How well do first-principles methods describe LiIO3 (Pna21)?

Volume
- calculated, DFT-PBE: 15.29 Å³/atom
- calculated, DFT (r2SCAN): 14.25 Å³/atom
- experiment: 14.56 Å³/atom (diffraction)